DFT results

Compound & Space group & System & Functional & Remark & Result & experiment \\
\hline
gallium(III) sulfide (Ga$_2$S$_3$) & Imm2 & - & SCAN+rVV10 & - & calculated band gap E$_g$ 1.91 eV & Ga2S3 (monoclinic, Cc): band gap 3.05 eV (single crystal, 300 K, thermoreflectance) \\
silver thiophosphate (Ag$_3$PS$_4$) & P$\bar{4}$3m & - & HSE & - & lattice parameter a 5.620 Å; crystallographic density D$_x$ 4.518 g/cm^3; mean distance to the closest neighbouring atom 2.255 Å; shortest center-to-vertex distance in the Ag coordination polyhedron 2.583 Å; distance from Ag to its farthest first-shell neighbor 2.583 Å & - \\
In$_3$AlN$_3$As & Pmm2 & - & HSE & - & calculated band gap E$_g$ 0.00 eV & - \\
PbSi$_2$Ge & Cm & - & GGA-PBEsol & - & arithmetic mean of the Voigt and Reuss shear moduli 30.58 GPa; isotropic Young's modulus in the Voigt–Reuss–Hill (VRH) scheme 78.22 GPa; highest Γ-point phonon frequency of the simulation cell 442.7 cm⁻¹; PbSi$_3$–PbGe$_3$ mixing energy (C2/m endmembers as reference) 9.058 meV atom⁻¹; Poisson's ratio (Voigt–Reuss–Hill average) 0.279; speed of sound (longitudinal, polycrystalline) 4.227 km/s & - \\
K2SrCdNiS4 & Cm & - & PBEsol+DMFT & - & maximum PM-phase persistent d-shell moment 0.984 Bohr magnetons; max. instantaneous d moment 1.252 Bohr magnetons; mass enhancement m*/m 2.823 & - \\
MgGa$_2$S$_2$Te$_2$ & C2 & - & AK13 & - & electron band mass 0.54 m_0 & - \\
MgZnS2 & I-42d & - & r²SCAN & - & ε(0) 7.3 & - \\
ZrSi$_2$C$_3$ & Imm2 & biaxial ε$_∥$ = -1.2%, (100) plane & GGA-PBEsol & without LO-TO splitting & highest-frequency Γ mode without LO–TO splitting 810 cm⁻¹ & - \\
Zr$_2$P$_2$S & I4/mmm & - & rSCAN & - & average volume per atom 30.5 A^3/atom & - \\
Cu$_2$SnGeAs$_4$ & I$\bar{4}$ & - & HSE & - & ΔE$_f$ 0.01 eV per atom & - \\
GaAlWO$_6$ & P$\bar{3}$1c & - & r²SCAN & - & ε(0) 31.8 & - \\
Mo$_2$P$_3$ & P$\bar{6}$m2 & biaxial ε$_∥$ = +1.5%, (0001) plane & GGA-PBEsol & - & lowest zone-center optical phonon frequency (negative if imaginary) 142.5 cm⁻¹ & - \\
bixbyite indium(III) oxide & Ia$\bar{3}$ & - & WC & - & calculated direct band gap 1.003 eV & band gap 2.8 eV (cubic) \\
B$_4$PAsSb$_2$ & Amm2 & - & PET-OMAD-S (machine-learned potential) & - & average volume per atom 15.0 A^3/atom & - \\
InGa$_2$AlP$_4$ & R3m & - & HSE & - & calculated direct band gap 1.896 eV & - \\
SrCoF$_6$ & R$\bar{3}$m & - & GGA-PBEsol & doubtful; without LO-TO splitting & highest-frequency Γ mode without LO–TO splitting 614 cm⁻¹ & - \\
CdHgSTe & Cm & +3.6% shear deformation between [010] and [001] & GGA-PBEsol & without LO-TO splitting & highest-frequency Γ mode without LO–TO splitting 274 cm⁻¹ & - \\
NiPt3Si8 & Pm-3m & - & r²SCAN & - & crystallographic density D$_x$ 7.878 g/cm^3; mean distance to the closest neighbouring atom 2.402 Å; lattice parameter a 5.678 Å; mean distance between the nickel site and the 8 closest atoms 2.373 Å & - \\
BaMg$_2$Sb$_2$O$_8$ & R$\bar{3}$ & - & WC & - & calculated direct band gap 2.348 eV & - \\
β-molybdenum disilicide & - & - & r²SCAN & - & average volume per atom 13.3 A^3/atom & MoSi2 (I4/mmm): volume 13.42 Å³/atom (diffraction) \\
CsRbAuP & P2$_1$/m & - & GGA-PBEsol & doubtful & average electronic part of the relative permittivity 7.166; mean long-wavelength refractive index 2.677 & - \\
MgZn$_2$In$_2$O$_6$ & R3m & biaxial ε$_∥$ = +2%, (11$\bar{2}$0) plane & HSE & - & calculated band gap E$_g$ 2.56 eV & - \\
Cs2Na2OIBr & I4mm & - & GGA-PBEsol & - & calculated band gap E$_g$ 1.66 eV & - \\
zinc orthostannate (Zn$_2$SnO$_4$) & I$\bar{4}$2m & - & AM05 & - & average volume per atom 14.1 A^3/atom & - \\
WNb$_2$Si$_2$ & P4/mbm & - & SOGGA11 & - & average DOS within approximately ±0.2 eV of the Fermi level 0.568 states/eV per atom & - \\
KRbNa2Cd2Te4 & C222 & - & r²SCAN & - & crystallographic density D$_x$ 4.343 g/cm^3; mean distance to the closest neighbouring atom 3.153 Å; lattice parameter a 6.692 Å; b-axis length 15.47 Å; lattice constant c 6.692 Å; mean nearest-neighbour (NN) distance of rubidium for a coordination number of 8 3.948 Å & - \\
body-centered cubic sodium & - & biaxial ε$_∥$ = -0.75%, (111) plane & r²SCAN & - & phonon contribution to the basal-plane electrical resistivity at room temperature 3.004 μΩ·cm; c-axis ρ$_e$-ph at room temperature 3.092 μΩ·cm; total EPC strength λ 0.173; electron mean free path λ (300 K) 46.95 nm & unstrained Na (Im-3m): resistivity 4.3 μΩ cm (273 K), electron–phonon coupling constant 0.16 (empirical, from tunnelling, Tc and specific heat) \\
LaIrP & I41md & - & PET-OMat-S (machine-learned potential) & - & average volume per atom 20.9 A^3/atom & - \\
Hf4Si3Ge & Pmm2 & - & LDA & doubtful: it includes the strain energy of another functional's geometry & ΔE$_f$ -0.46 eV per atom & - \\
SrAs$_2$O$_6$ & C2/m & - & r²SCAN+D3(BJ)-ATM & without LO-TO splitting & highest-frequency Γ mode without LO–TO splitting 857 cm⁻¹ & - \\
TiPb$_2$S$_3$Se$_3$ & P3m1 & - & r²SCAN+D3(BJ) & - & crystallographic density D$_x$ 6.056 g/cm^3; mean distance to the closest neighbouring atom 2.644 Å; lattice parameter a 3.756 Å; lattice constant c 17.84 Å; mean distance between the lead site and the 6 closest atoms 2.718 Å & - \\
Zn$_3$STe$_2$ & P$\bar{3}$m1 & - & PET-OMAD-S (machine-learned potential) & - & average volume per atom 20.3 A^3/atom & - \\